DFT results

DFT-HSE06 gives monoclinic Cs1 S2 V1 [C2/c] (-2% [010] uniaxial strain) a total magnetic moment per atom of 0.00 μB/atom.
HSE06+D3(BJ) gives CuBrCl [P2/m] a total magnetic moment per atom of 0.33 μB/atom.
r2SCAN+SOC predicts that CrC [Fm-3m] (-1.6% biaxial strain in the (110) plane) has a total magnetic moment per atom of 0.93 μB/atom.
DFT-HSE06 predicts that orthorhombic Co1 Cu1 Pd8 [Cmmm] (at 3 gigapascals) has a total magnetic moment per atom of 0.47 μB/atom.
HSEsol gives Zr2CoIr3In2 [C222] (+3% biaxial strain in the (010) plane) a total magnetic moment per atom of 0.17 μB/atom.
DFT-r2SCAN predicts that rhombohedral bismuth ferrite (biaxially strained by -1% in the (10-10) plane) has a total magnetic moment per atom of 0.00 μB/atom. Experiment gives BiFeO3 (perovskite) a saturation moment per atom of 0.01 μB (in a saturating field, 5 K, weak ferromagnetism of canted antiferromagnet, epitaxial film, SQUID magnetometry).
DFT-PBEsol predicts that tetragonal O6 Ta1 V1 Zr1 [P4_2nm] (cell parameters taken from VRuTaO6) has a total magnetic moment per atom of 0.22 μB/atom.
DFT-r2SCAN predicts that Fe2CoIr6 [P-31m] (+4.5% biaxial strain in the (0001) plane) has a total magnetic moment per atom of 0.93 μB/atom.
r2SCAN+rVV10 predicts that trigonal Se2 Te2 V1 W1 [P3m1] has a total magnetic moment per atom of 0.17 μB/atom.
DFT-PBEsol predicts that Mn3Si [P4/mmm] has a total magnetic moment per atom of 0.00 μB/atom.
WC predicts that tetragonal Al5 Co1 Ta1 Ti1 [P4/mmm] (remark: not the ground state) has a total magnetic moment per atom of 0.26 μB/atom.
HSE06+D3(BJ) predicts that PrHI2 [P63/mmc] has a total magnetic moment per atom of 0.50 μB/atom.
sX-LDA predicts that rhombohedral Al1 Cl6 Ru1 [R-3m] ([0001] axis strained by +2%, remaining dimensions unchanged) (remark: not the ground state) has a total magnetic moment per atom of 0.00 μB/atom.
HISS gives D03 Fe3Ga [Fm-3m] (at 6 gigapascals) a total magnetic moment per atom of 2.21 μB/atom.
r2SCAN+SOC predicts that tetragonal Ag2 Al3 Co1 [P4/mmm] has a total magnetic moment per atom of 0.13 μB/atom.
HISS predicts that tetragonal F1 O1 Pr1 [P4/nmm] has a total magnetic moment per atom of 0.67 μB/atom.
TM gives orthorhombic Fe1 Mg1 O4 [Pnc2] (cell parameters taken from MgRuO4) a total magnetic moment per atom of 0.33 μB/atom.
DFT-HSE06 gives tetragonal O4 V3 [I4/mmm] (cell parameters taken from Ti3O4) (remark: doubtful) a total magnetic moment per atom of 0.39 μB/atom.
PBEsol+U gives CoPtF6 [R-3] a total magnetic moment per atom of 0.38 μB/atom.
DFT-PBEsol predicts that rhombohedral Ca1 F6 Mn1 [R-3] (-4.5% [0001] uniaxial strain) has a total magnetic moment per atom of 0.38 μB/atom.
HISS predicts that tetragonal Co2 Cr1 Te4 [P-42m] (remark: not the ground state) has a total magnetic moment per atom of 0.57 μB/atom.
DFT-r2SCAN predicts that Fe6InSi [P4/mmm] (remark: doubtful: it relaxed to a cell whose proportions differ from the given one's by over 8%) has a total magnetic moment per atom of 1.90 μB/atom.
PBEsol+SOC gives rhombohedral In3 V1 Zr2 [R-3m] (cell parameters taken from Zr2VAl3) a total magnetic moment per atom of 0.13 μB/atom.
DFT-HSE06 gives Mn2OSe [I-42d] (on the lattice of Cd2OSe) a total magnetic moment per atom of 2.50 μB/atom.
DFT-HSE06 gives monoclinic Au4 Mn1 Zr1 [C2/m] a total magnetic moment per atom of 0.77 μB/atom.
DFT (LDA) gives orthorhombic Li3 O4 Rh1 [Cmmm] (remark: not the ground state) a total magnetic moment per atom of 0.20 μB/atom.
DFT (LDA) gives Fe3Ge [Fm-3m] (+2% biaxial strain in the (110) plane) a total magnetic moment per atom of 1.32 μB/atom. Experimentally, unstrained Fe3Ge (Fm-3m) has a saturation moment per atom of 1.323 μB (saturation magnetisation).
PBEsol+U predicts that rhombohedral nickel metasilicate (NiSiO3) [R-3] (-2.25% [0001] uniaxial strain) has a total magnetic moment per atom of 0.40 μB/atom.
DFT-PBEsol predicts that Ca2HfVN4 [P2/m] (on the lattice of Ca2HfTaN4) has a total magnetic moment per atom of 0.07 μB/atom.
DFT-PBEsol gives BaTiMnP2O [Pmmm] a total magnetic moment per atom of 0.42 μB/atom.
HISS gives orthorhombic Ga2 In1 Mn2 [Cmmm] (remark: not the ground state; doubtful: it relaxed to a cell whose proportions differ from the given one's by over 8%) a total magnetic moment per atom of 1.70 μB/atom.
DFT-r2SCAN predicts that tetragonal Cu4 Ti3 [I4/mmm] has a total magnetic moment per atom of 0.06 μB/atom.